Calculated properties

Calculations on In2AsN (P4/mmm) with v2-sregTM yield a N(E) within ~0.4 eV of EF of 0.428 states/eV per atom.
With DFT-LDA, we obtain for Ru₃Pt (No. 221) a N(E) within ~0.4 eV of EF of 0.988 states/eV per atom.
With r²SCAN, we obtain for FeCo₂In₃Ga (No. 12) (remark: doubtful) a N(E) within ~0.4 eV of EF of 0.475 states/eV per atom, a spin polarisation near the Fermi level of -46.58 %, a max. Γ phonon freq. (computed cell) of 274.5 1/cm and a largest local magnetic moment (spin contribution) of 2.460 Bohr magnetons.
Calculations on Ag₃SF₂ (No. 12) with r²SCAN yield a N(E) within ~0.4 eV of EF of 0.273 states/eV per atom.
With vdW-DF-C09, we obtain for La₂RuAg (No. 11) a N(E) within ~0.4 eV of EF of 0.652 states/eV per atom.
Calculations on AuAg (Pmma) with GGA-PBEsol yield a N(E) within ~0.4 eV of EF of 0.287 states/eV per atom, a Drude ħω_p (rms average over x, y and z) of 8.018 eV and a ⟨ρλ⟩ (orientational average) of 9.892 10⁻¹⁶ Ω m². Measurements on Au0.5Ag0.5 (alloy, Fm-3m) find a plasma energy of 9.02 eV (film, Drude term of a Drude plus two-critical-point model).
Calculations on Al2InP3 (P6322) with PBEsol+D3(BJ) yield a N(E) within ~0.4 eV of EF of 0.297 states/eV per atom.
With vdW-DF-C09, we obtain for Sc₄ZnCd₃Sn₄ (No. 44) a N(E) within ~0.4 eV of EF of 0.461 states/eV per atom.
With rSCAN, we obtain for NbVRh₄Sn₂ (No. 65) (remark: not the ground state) a N(E) within ~0.4 eV of EF of 0.490 states/eV per atom, a spin polarisation near the Fermi level of 23.47 % and a largest local magnetic moment (spin contribution) of 1.890 Bohr magnetons.
With rVV10, we obtain for ZrSn₃Te₈ (No. 10) a N(E) within ~0.4 eV of EF of 0.735 states/eV per atom, an isotropic shear modulus μ (Hill approximation) of 8.05 GPa, a Young's modulus (Voigt–Reuss–Hill average) of 22.30 GPa, a max. Γ phonon freq. (computed cell) of 172.1 1/cm and a VRH Poisson's ratio of 0.385.
Calculations on Ti₂TaMoNb₂C₆ (No. 5) (-1% (001) biaxial strain) with r2SCAN+rVV10+SOC yield a N(E) within ~0.4 eV of EF of 0.318 states/eV per atom, an E_strained − E_unstrained of 4.332 meV per atom and an average in-plane stress (tensile positive) of -6.624 GPa.
Calculations on La₄Al₄SeS (No. 12) with WC yield a N(E) within ~0.4 eV of EF of 0.445 states/eV per atom.
Calculations on Y₂AgO₂ (No. 69) with rVV10 yield a N(E) within ~0.4 eV of EF of 0.211 states/eV per atom.
Calculations on Cu₄Ni₂Sn₃Sb₃ (No. 155) (+1% (112̄0) biaxial strain) with DFT-LDA yield a N(E) within ~0.4 eV of EF of 0.398 states/eV per atom, an E_strained − E_unstrained of 1.978 meV per atom and an average in-plane stress (tensile positive) of 1.577 GPa.
With r²SCAN, we obtain for NbB₄ (No. 12) a N(E) within ~0.4 eV of EF of 0.285 states/eV per atom and a max. Γ phonon freq. (computed cell) of 809.4 1/cm.
Calculations on VZn₂Ga (No. 12) with r2SCAN+SOC yield a N(E) within ~0.4 eV of EF of 0.324 states/eV per atom.
Calculations on NbAl5 (R-3c) with r2SCAN+SOC yield a N(E) within ~0.4 eV of EF of 0.293 states/eV per atom.
With DFT-LDA, we obtain for Ta₂Nb₂Au (No. 12) a N(E) within ~0.4 eV of EF of 0.938 states/eV per atom.
Calculations on Ta₂TiAlN₂ (No. 129) with GGA-PBEsol yield a N(E) within ~0.4 eV of EF of 0.574 states/eV per atom, an isotropic shear modulus μ (Hill approximation) of 109.1 GPa, a Young's modulus (Voigt–Reuss–Hill average) of 276.8 GPa, a stiffness matrix element C11 of 386.5 GPa, a stiffness matrix element C12 of 218.8 GPa and a stiffness matrix element C13 of 150.1 GPa.
Calculations on Ba4Co2Ag2CN (I4/mmm) with GGA-PBEsol yield a N(E) within ~0.4 eV of EF of 0.561 states/eV per atom and a max. Γ phonon freq. (computed cell) of 797.4 1/cm.
With GGA-PBEsol, we obtain for Be₃Cu₅S₆Se₂ (No. 156) a N(E) within ~0.4 eV of EF of 0.475 states/eV per atom, an isotropic shear modulus μ (Hill approximation) of 30.19 GPa, a Young's modulus (Voigt–Reuss–Hill average) of 81.58 GPa, a stiffness matrix element C11 of 123.5 GPa, a stiffness matrix element C12 of 67.88 GPa and a stiffness matrix element C13 of 69.11 GPa.
Calculations on Sc₄Mn₅RuSn₂ (No. 12) with HISS yield a N(E) within ~0.4 eV of EF of 0.422 states/eV per atom, a spin polarisation near the Fermi level of -29.31 % and a largest local magnetic moment (spin contribution) of 4.225 Bohr magnetons.
With r²SCAN, we obtain for CaMg2Y3Te3Se3 (Cm) a N(E) within ~0.4 eV of EF of 0.423 states/eV per atom, a max. Γ phonon freq. (computed cell) of 211.8 1/cm and a formation energy referenced to the R3m phases of CaYTeSe and MgYTeSe of 6.213 meV per atom.
Calculations on Co2RhNi3Zn6 (Immm) with HSE yield a N(E) within ~0.4 eV of EF of 0.335 states/eV per atom and a formation energy referenced to the Fm3̄m phases of RhNiZn₂ and CoNiZn₂ of 8.144 meV per atom.
With r2SCAN+SOC, we obtain for Ta₃C₂Si (No. 194) a N(E) within ~0.4 eV of EF of 0.432 states/eV per atom.
With r2SCAN+D3(BJ), we obtain for SrYAl₃Ga (No. 160) a N(E) within ~0.4 eV of EF of 0.479 states/eV per atom and a formation energy referenced to the F4̄3m phases of SrYAl₄ and SrYGa₄ of -8.108 meV per atom.
With r²SCAN, we obtain for Ti₃Mo₂Ge₃C₈ (No. 156) (in the Ti₃Mo₂Si₃C₈ lattice) a N(E) within ~0.4 eV of EF of 0.288 states/eV per atom.
Calculations on NbB2 (P63/mmc) with WC yield a N(E) within ~0.4 eV of EF of 0.131 states/eV per atom.
With SOGGA, we obtain for LaHf₂Cu₃In₆ (No. 12) a N(E) within ~0.4 eV of EF of 0.468 states/eV per atom.
Calculations on ZrCo2Sn (I4/mmm) with GGA-PBEsol yield a N(E) within ~0.4 eV of EF of 0.477 states/eV per atom, a spin polarisation near the Fermi level of 2.99 % and a largest local magnetic moment (spin contribution) of 1.063 Bohr magnetons.
With r2SCAN+SOC, we obtain for ordered NbAs₀.₁₂₅P₀.₈₇₅ (No. 35) (+1.6% (010) biaxial strain) a N(E) within ~0.4 eV of EF of 0.240 states/eV per atom, an E_strained − E_unstrained of 7.962 meV per atom and an average in-plane stress (tensile positive) of 4.813 GPa.
Calculations on Ba3FeBi2O9 (P-3m1) with HSE yield a N(E) within ~0.4 eV of EF of 0.061 states/eV per atom, a spin polarisation near the Fermi level of -38.20 %, an isotropic shear modulus μ (Hill approximation) of 75.42 GPa, a Young's modulus (Voigt–Reuss–Hill average) of 190.8 GPa, a stiffness matrix element C11 of 236.7 GPa and a stiffness matrix element C12 of 85.92 GPa.